Computed values

Calculations on the (110) surface of CCo2GeSc in Cmcm, #63 (spin polarization neglected) with r2SCAN yield a work function of 3.4 eV.
Calculations on the (115) surface of Fe4Ni in Fmmm with r2SCAN yield a surface energy of 2.4 J/m².
Calculations on the (001) surface of τ7-Al3Fe2Si3 (spin polarization neglected) with r2SCAN yield a surface energy of 1.8 J/m².
With r2SCAN, we obtain for BaS8Zr4 in R-3m, #166 a ρ_calc of 3.57 g/cm³, a decomposition energy ΔEd (compound minus competing phases) of -4 meV per atom, a cohesion energy of 5.69 eV/atom and an electronic DOS g(EF) of 0.38 per eV per atom.
With r2SCAN+rVV10, we obtain for Ti3TaIn2 in P4/mmm a modulus of elasticity in shear of 56 GPa and an elastic modulus (E) of 145 GPa.
With r2SCAN+rVV10, we obtain for Dy4HgSe2 in Cmcm, #63 a formation energy of -1.4 eV/atom.
With PBEsol, we obtain for Nb2TaW2 in Cmcm, #63 a bulk modulus K of 237 GPa.
With r2SCAN, we obtain for CoNi in Pmma a mean atomic volume of 11 A^3/atom.
As measured, ScS (Fm-3m) has a formation enthalpy of -413 kJ/mol (NaCl type, 298 K). With BEEF-vdW, we obtain for rock-salt ScS in Fm-3m (compare: structure) a BEEF-vdW formation energy of -1.872 eV/atom, a formation energy uncertainty from the BEEF-vdW ensemble of 0.185 eV/atom, an uncertainty in the energy above the trial's reported lower-energy polymorph of 12 meV per atom and an ensemble probability of being more stable than the lower-energy structure reported in its trial of 7 %.
With r2SCAN, we obtain for a chlorine interstitial defect (Cl_i) in IrO3 in R-3c, #167 a relaxation volume of one Cl interstitial of 24.8 Å3 and a change in total magnetization of the cell upon insertion of one Cl atom of 0.00 μB.
With r2SCAN, we obtain for the (101) surface of MgHf3N4 in C2/m a non-dissociative H2 adsorption energy with the r2SCAN functional of -0.09 eV.
With r2SCAN, we obtain for KO2Sn in P-1, #2 a mean atomic volume of 18 A^3/atom.
Calculations on O8V3Zn in Iba2, #45 with r2SCAN+U yield a ρ_calc of 3.89 g/cm³ and a decomposition energy ΔEd (compound minus competing phases) of -1 meV per atom.
With r2SCAN, we obtain for the (010) surface of Rh2Zn2B in Cmcm a work function of 3.8 eV.
With r2SCAN, we obtain for rock-salt OZr (spin polarization neglected) a ρ_calc of 7.44 g/cm³, a cohesion energy of 6.69 eV/atom and an electronic DOS g(EF) of 0.445 per eV per atom.
Calculations on NPbSc3 in Pm-3m, #221 with r2SCAN+rVV10 yield a bulk modulus K of 114 GPa.
With an optimally tuned hybrid with spin-orbit coupling, we obtain for B2O6PbTi in R-3, #148 a theoretical bandgap of 4.7 eV.
With r2SCAN+rVV10, we obtain for the (001) surface of Te3Zr in P21/m, #11 a work function of 5.0 eV.
With derived from HSE06, and from the study of doping limits (r2SCAN, against HSE06's band edges), we obtain for Ga2InN3 in Cmc21, #36 a Fermi energy range ΔEF between the two doping limits of 3.45 eV.
With r2SCAN, with the LDA for the positron, we obtain for N3VZn2 in Cmc21, #36 a defect-free positron lifetime τ_bulk of 152 ps.
Measurements on As2O5 (P212121) find a volume of 12.07 Å³/atom (diffraction). Calculations on As2O5 in P41212, #92 with r2SCAN yield a mean atomic volume of 12 A^3/atom.
Calculations on the (10-10) surface of Ba2InO6Ru in P-3m1, #164 with r2SCAN yield a surface energy of 1.1 J/m².
Calculations on Cu3Pd4Sb in Pmma, #51 with r2SCAN+rVV10 yield a net spin moment of 0.0 μB/atom.
With r2SCAN, we obtain for the (10-11) surface of GaO3Si in P-31m, #162 a VBM depth below vacuum of 7.2 eV.
With r2SCAN, we obtain for the (110) surface of PrPt2Zn4 in P42/mnm, #136 a surface energy of 1.2 J/m².
Calculations on SSbSc3 in C2/c, #15 with r2SCAN yield a net spin moment of 0.0 μB/atom.
With r2SCAN, we obtain for Ca2Ge2Ni in C2/m, #12 a formation energy of -0.6 eV/atom.
Calculations on the (221) surface of Cu3Au-type PbPt3 with r2SCAN yield a surface energy of 1.1 J/m².
With r2SCAN, we obtain for C2TiV in R-3m, #166 a bulk modulus K of 293 GPa.
With r2SCAN+rVV10, we obtain for the (0001) surface of Mg2P2Se6 in R-3 a semilocal EA of 3.90 eV and an E_vac − E_VBM (semilocal DFT) of 6.27 eV.
With r2SCAN, we obtain for the (013) surface of V2RuGe in Ama2 a surface energy of 2.4 J/m².
Calculations on As3CsPd5 in Cmcm, #63 with r2SCAN yield a ρ_calc of 8.25 g/cm³, a decomposition energy ΔEd (compound minus competing phases) of 23 meV per atom, a cohesion energy of 3.77 eV/atom and an electronic DOS g(EF) of 0.46 per eV per atom.